{"compound": "BS", "space_group": "Fmm2, #42", "method": "r2SCAN+D4", "volume per atom [A^3/atom]": 13.9}
{"compound": "CaPdSn2", "space_group": "Cmcm", "method": "DFT (r2SCAN)", "volume per atom [A^3/atom]": 24.7}
{"compound": "Ag₂Sn₂SiGeSe₈", "space_group": "C2, #5", "system": "-1% biaxial strain in the (010) plane", "method": "DFT (r2SCAN)", "volume per atom [A^3/atom]": 29.3}
{"compound": "Gd₃In₅O₁₂", "space_group": "Ia3̄d, #230", "method": "PET-OMat-S (machine-learned potential)", "volume per atom [A^3/atom]": 14.5}
{"compound": "C₁₆H₁₁N₃", "space_group": "P1̄, #2", "method": "r2SCAN+D3(BJ)", "volume per atom [A^3/atom]": 9.5, "experiment": "volume 9.89 Å³/atom (293 K, diffraction)"}
{"compound": "NiSbO₄", "space_group": "I4₁md, #109", "method": "DFT (r2SCAN)", "volume per atom [A^3/atom]": 10.5}
{"compound": "CoCuAg", "space_group": "I4mm, #107", "system": "at 8 GPa", "method": "DFT (PBEsol)", "volume per atom [A^3/atom]": 12.3}
{"compound": "KFeF₆", "space_group": "R3̄, #148", "method": "DFT (PBEsol)", "volume per atom [A^3/atom]": 13.9}
{"compound": "TlAlF₆", "space_group": "R3̄, #148", "method": "DFT (r2SCAN)", "volume per atom [A^3/atom]": 12.6}
{"compound": "ZrV₂WN₂", "space_group": "P2₁/m, #11", "method": "DFT (PBEsol)", "volume per atom [A^3/atom]": 11.6}
{"compound": "AuIn₂", "space_group": "Pnma, #62", "method": "PET-MAD-S 1.6 (machine-learned potential)", "volume per atom [A^3/atom]": 22.5, "experiment": "AuIn2 (Fm-3m): volume 22.91 Å³/atom (diffraction)"}
{"compound": "KNaPH", "space_group": "P3m1, #156", "system": "+1.5% uniaxial strain along [11-20]", "method": "DFT (PBEsol)", "volume per atom [A^3/atom]": 22.4}
{"compound": "Pt", "space_group": "R3̄m, #166", "system": "-1% biaxial strain in the (0001) plane", "method": "TM", "volume per atom [A^3/atom]": 15.0, "experiment": "unstrained Pt (Fm-3m): volume 15.09 Å³/atom (diffraction)"}
{"compound": "Hf₃Zr₅C₄S₂O₂", "space_group": "Pm, #6", "method": "DFT (PBEsol)", "volume per atom [A^3/atom]": 13.5}
{"compound": "AgSbS₁₆F₆", "space_group": "C2/c, #15", "system": "at 0.5 GPa", "method": "PET-OMAD-S+D3(BJ) (machine-learned potential)", "volume per atom [A^3/atom]": 19.2, "experiment": "AgSbS16F6 (C2/c) at ambient pressure: volume 21.92 Å³/atom (diffraction)"}
{"compound": "TiNb₁₁", "space_group": "Cmmm, #65", "system": "-3% uniaxial strain along [100]", "method": "PET-OMat-S (machine-learned potential)", "volume per atom [A^3/atom]": 18.2}